{"formula": "Ga7Te10", "sg": "R32", "case": "at 6 GPa", "xc": "DFT-PBEsol", "effective mass of electrons [m_0]": 0.27}
{"formula": "Sb2Se3", "case": "2D form", "xc": "DFT-PBEsol", "calculated E_gap [eV]": 0.71}
{"formula": "hexagonal MoP", "case": "under biaxial strain of +1.2% in the (0001) plane", "xc": "optB88-vdW", "remark": "without LO-TO splitting", "ω_max(Γ) [cm^-1]": 387, "lab value": "unstrained MoP (P-6m2): highest zone-centre phonon = 409 cm⁻¹ (single crystal, Raman at room temperature)"}
{"formula": "monoclinic ordered WS1.2Se0.8", "sg": "Cm", "case": "under biaxial strain of -1.6% in the (001) plane", "xc": "GFN1-xTB (tight binding)", "direction-averaged hole mass mh (harmonic mean) [m_0]": 0.632, "strain energy [meV atom⁻¹]": 3.883, "mean in-plane normal stress in the tension-positive convention [GPa]": -2.325}
{"formula": "trigonal GeBi2Sb2S7", "sg": "P-3m1", "xc": "rev-vdW-DF2", "formation enthalpy [eV atom⁻¹]": -0.38}
{"formula": "orthorhombic LuGaYN3", "sg": "Imm2", "xc": "r2SCAN+rVV10", "effective mass of electrons [m_0]": 0.36}
{"formula": "orthorhombic K2Au2GeSe4", "sg": "Fddd", "xc": "HSEsol", "calculated E_gap [eV]": 2.06}
{"formula": "cubic Pd", "sg": "Fm-3m", "xc": "SevenNet-l3i5 (machine-learned potential)", "G_VRH [GPa]": 53.12, "VRH-averaged elastic modulus E [GPa]": 144.0, "C11 [GPa]": 204.0, "C12 [GPa]": 147.3, "C44 [GPa]": 80.80, "ν (Hill average)": 0.356, "lab value": "shear modulus = 46.15 GPa (cubic, 298 K), Young's modulus = 117 GPa (99.5% purity), C11 = 227 GPa (single crystal), C12 = 176 GPa (cubic, single crystal), C44 = 71.7 GPa (fcc, 298 K), Poisson's ratio = 0.39 (296 K, annealed)"}
{"formula": "rhombohedral ordered In0.5Ga0.5Se0.5Te0.5", "sg": "R3m", "xc": "PBE+D3(BJ)", "V/N [Å³/atom]": 29.6}
{"formula": "trigonal ScGe2SbTe5", "sg": "P3m1", "xc": "rev-vdW-DF2", "V/N [Å³/atom]": 29.1}
{"formula": "orthorhombic InI", "sg": "Cmcm", "case": "+1.6% [010] uniaxial strain", "xc": "DFT-PBEsol", "direction-averaged hole mass mh (harmonic mean) [m_0]": 0.195, "strain energy [meV atom⁻¹]": 0.888, "uniaxial tensile stress (negative in compression) [GPa]": 0.509}
{"formula": "B1 NaCl", "xc": "DFT-PBE", "density [g/cm^3]": 2.094, "mean nearest-neighbour distance [angstrom]": 2.851, "lattice constant a [angstrom]": 5.702, "mean distance between the sodium site and the 6 closest atoms [angstrom]": 2.851, "lab value": "density = 2.163 g/cm³ (halite, at STP), a = 5.63 Å (NaCl type, 298 K)"}
{"formula": "tetragonal ordered Ba0.5Sr0.5TiO3", "sg": "I4mm", "case": "under biaxial strain of -1.2% in the (001) plane", "xc": "MACE-MPA-0 (machine-learned potential)", "strain energy [meV atom⁻¹]": 3.261, "mean in-plane normal stress in the tension-positive convention [GPa]": -3.260}
{"formula": "trigonal ordered In0.25Ga0.75Te", "sg": "P3m1", "xc": "rVV10", "C44 [GPa]": 10.21, "ν (Hill average)": 0.262}
{"formula": "As2O2Te", "sg": "R3m", "xc": "DFT-PBEsol", "remark": "doubtful: it includes the strain energy of another functional's geometry", "formation enthalpy [eV atom⁻¹]": -0.36}
{"formula": "monoclinic Al3B5As8", "sg": "Pm", "xc": "DFT-PBEsol", "DOS within ~0.4 eV of EF [states/eV per atom]": 0.208}
{"formula": "rhombohedral Li2BiNbO6", "sg": "R3", "case": "under biaxial strain of +1% in the (10-10) plane", "xc": "MACE-MPA-0+D3(BJ) (machine-learned potential)", "V/N [Å³/atom]": 11.5}
{"formula": "trigonal TaSiC2", "sg": "P3m1", "xc": "DFT-PBEsol", "lattice constant a [angstrom]": 3.212, "c lattice constant [angstrom]": 16.33, "density [g/cm^3]": 7.955, "mean nearest-neighbour distance [angstrom]": 1.958, "minimum distance from Si to its nearest neighbors [angstrom]": 1.876, "longest Si–X distance (X = first-shell neighbor) [angstrom]": 1.971}
{"formula": "orthorhombic NaNbO3", "sg": "Amm2", "xc": "DFT (LDA)", "average ε∞": 5.348}
{"formula": "monoclinic Ta3VO8", "sg": "P2/m", "case": "under biaxial strain of -1% in the (001) plane", "xc": "DFT-PBE", "net magnetization [μB/atom]": 0.22}
{"formula": "monoclinic Na4Li3Mn5O12", "sg": "C2/m", "xc": "PBE+U", "formation enthalpy [eV atom⁻¹]": -2.03}
{"formula": "ZrTa7C8", "sg": "I4/mmm", "case": "-2.4% biaxial strain in the (001) plane", "xc": "DFT-PBEsol", "strain energy [meV atom⁻¹]": 36.02, "mean in-plane normal stress in the tension-positive convention [GPa]": -22.54}
{"formula": "trigonal ordered Cd0.25Zn0.75S", "sg": "P3m1", "case": "under biaxial strain of +3% in the (0001) plane", "xc": "DFT-PBEsol", "lattice constant a [angstrom]": 3.974, "c lattice constant [angstrom]": 24.98, "density [g/cm^3]": 4.247, "mean nearest-neighbour distance [angstrom]": 2.353, "minimum distance from S to its nearest neighbors [angstrom]": 2.316, "longest S–X distance (X = first-shell neighbor) [angstrom]": 2.522}
{"formula": "hexagonal Mo3ReS8", "sg": "P-6m2", "xc": "PBE+D3(BJ)", "V/N [Å³/atom]": 17.1}
{"formula": "monoclinic ordered Rb0.5K0.5H2N", "sg": "Pm", "case": "+0.75% [100] uniaxial strain", "xc": "DFT (LDA)", "lattice constant a [angstrom]": 4.588, "unit cell dimension b [angstrom]": 3.678, "c lattice constant [angstrom]": 6.087, "density [g/cm^3]": 2.559, "mean nearest-neighbour distance [angstrom]": 1.467, "minimum distance from K to its nearest neighbors [angstrom]": 2.767}
{"formula": "rhombohedral ordered BiSbS1.5Te1.5", "sg": "R3m", "case": "under biaxial strain of +2% in the (001) plane", "xc": "PBE+D3(BJ)", "remark": "doubtful", "effective mass of electrons [m_0]": 0.22}
{"formula": "PbSrGe2O6", "sg": "P4/mmm", "xc": "PBE+D3(BJ)", "G_VRH [GPa]": 113.1, "VRH-averaged elastic modulus E [GPa]": 271.7, "C11 [GPa]": 262.4, "C12 [GPa]": 95.14, "C13 [GPa]": 96.53, "C33 [GPa]": 263.6}
{"formula": "orthorhombic ordered NbW0.5Mo1.5", "sg": "Cmm2", "case": "under biaxial strain of -2% in the (001) plane", "xc": "DFT-PBE", "lattice constant a [angstrom]": 3.141, "unit cell dimension b [angstrom]": 4.455, "c lattice constant [angstrom]": 13.88, "density [g/cm^3]": 11.24, "mean nearest-neighbour distance [angstrom]": 2.725, "minimum distance from W to its nearest neighbors [angstrom]": 2.725}
{"formula": "monoclinic GaAl4BN6", "sg": "Cm", "case": "pressure: 3 GPa", "xc": "HSE06@PBE", "calculated Eg^dir [eV]": 4.872}
{"formula": "rhombohedral BiInGa2O6", "sg": "R3", "case": "shear strain of +1.2% between the [1-100] and [0001] directions", "xc": "DFT-PBE", "calculated Eg^dir [eV]": 2.487}
{"formula": "hexagonal BaTl2", "sg": "P63/mmc", "case": "under biaxial strain of +0.5% in the (0001) plane", "xc": "DFT-PBEsol", "strain along the (0001) plane normal [%]": -0.366}
{"formula": "rhombohedral Ag4AsCl", "sg": "R-3m", "xc": "PET-MAD-S 1.6 (machine-learned potential)", "V/N [Å³/atom]": 20.2}